Compound & Space group & Case & Functional & Volume [Å³/atom] & measured \\
\hline
Tm2In & P63/mmc & at 4 GPa & r2SCAN & 26.1 & Tm2In (P63/mmc) at ambient pressure: volume = 26.58 Å³/atom (diffraction) \\